Simulation summary

Within r2SCAN meta-GGA, NbTi₅N₆ (P-3m1) is found to have an a of 3.005 Å, a length of lattice vector c of 14.86 Å, a theoretical density of 5.946 g/cm³ and a mean nearest-neighbour (NN) spacing of 2.121 Å.

Within r2SCAN+rVV10, MnNb₄ (I4/m) (+2% biaxial strain in the (001) plane) is found to have an atomic volume of 16.7 Å^3/atom.

GaAuTe₂ (I-42d) was studied in r2SCAN+SOC, where its heat of formation equals -0.25 eV per atom.

Within HSE06+D3(BJ), Cu2SnSiO6 (Pmm2) (on the lattice of Cu2SnGeO6) (remark: without LO-TO splitting) is found to have a top zone-centre optical mode of 983 1/cm.

Within r2SCAN+SOC, AlRu₂Ta (Fm-3m) (on the lattice of TaCo2Al) is found to have a D(E) averaged from about 0.2 eV below to about 0.2 eV above E_F of 0.033 states/eV per atom.

YGaO2S (P4mm) was studied in GGA-PBEsol, where its low-frequency dielectric constant equals 12.1.

Within r2SCAN meta-GGA, BiSb₃O₆ (Pc) is found to have a calculated band-gap energy of 2.63 eV.

In the lab, CdF2 (Fm-3m) shows a formation enthalpy of -700 kJ/mol (298 K, thermochemical tables). cubic CdF₂ was studied in r2SCAN meta-GGA, where its heat of formation equals -2.49 eV per atom.

Al₃GaInN₅ (Imm2) was studied in PBEsol+D3(BJ), where its calculated band-gap energy equals 1.87 eV.

CuPd (P-6m2) was studied in SCAN, where its D(E) averaged from about 0.2 eV below to about 0.2 eV above E_F equals 0.459 states/eV per atom and its Fermi velocity averaged over the Fermi surface equals 6.640 10⁵ m/s.

Within rev-vdW-DF2, GaB₃N₂As₂ (Imm2) is found to have a calculated minimum direct band gap of 0.953 eV.

Within r2SCAN meta-GGA, ZnZr₂Mg (P4/mmm) is found to have an atomic volume of 19.9 Å^3/atom.